MoCrLaCaO6 in Pc | r²SCAN+U | calculated minimum vertical gap between the valence and conduction bands 1.33 eV
cubic PbZrO3 in Pm-3m | hybrid DFT (HSE06) | calculated minimum vertical gap between the valence and conduction bands 3.48 eV
anti-K2NiF4-type Ba4As2O | hybrid DFT (HSE06) | calculated minimum vertical gap between the valence and conduction bands 1.26 eV
wurtzite-stannite MgCu2SiSe4 | r²SCANh | calculated minimum vertical gap between the valence and conduction bands 2.06 eV | density 4.68 g/cc | E_compound − E_competing phases -8 meV per atom [expt.: density = 4.676 g/cm³ (orthorhombic, single crystal, calculated from X-ray cell)]
ordered In0.75Al0.25N in Cm | hybrid DFT (HSE06) | calculated minimum vertical gap between the valence and conduction bands 1.41 eV
CuSrF4 in I4/mcm | r²SCAN+U | calculated minimum vertical gap between the valence and conduction bands 3.78 eV
K2Na4Zn2O5 in P42/mnm | hybrid DFT (HSE06) | calculated minimum vertical gap between the valence and conduction bands 2.77 eV
Bi2TlF7 in P21/c | hybrid DFT (HSE06) | calculated minimum vertical gap between the valence and conduction bands 5.48 eV
Zn2SrN2 in P-3m1 | hybrid DFT (HSE06) | calculated minimum vertical gap between the valence and conduction bands 1.66 eV [expt.: band gap = 1.6 eV (powder)]
Si2CN4 in Pc, non-spin-polarized | r²SCAN+rVV10 | calculated minimum vertical gap between the valence and conduction bands 5.11 eV
CeBa2Li2O5 in C2/m | hybrid DFT (HSE06) | calculated minimum vertical gap between the valence and conduction bands 4.31 eV | density 5.64 g/cc | E_compound − E_competing phases 5 meV per atom
Ca2BiMnO6 in P21/c | hybrid DFT (HSE06) | calculated minimum vertical gap between the valence and conduction bands 1.42 eV | density 5.97 g/cc | E_compound − E_competing phases 74 meV per atom
Rb2AsS3 in C2/m | hybrid DFT (HSE06) | calculated minimum vertical gap between the valence and conduction bands 3.01 eV
BiAl2P in I-42d | hybrid DFT (HSE06) | calculated minimum vertical gap between the valence and conduction bands 1.45 eV | calculated band gap with SOC 1.17 eV
CrAlMgO4 spinel in Imma | hybrid DFT (HSE06) | calculated minimum vertical gap between the valence and conduction bands 5.28 eV | density 4.03 g/cc | E_compound − E_competing phases 2 meV per atom
Pb4Bi2Te7 in R-3m | hybrid DFT (HSE06) | calculated minimum vertical gap between the valence and conduction bands 1.06 eV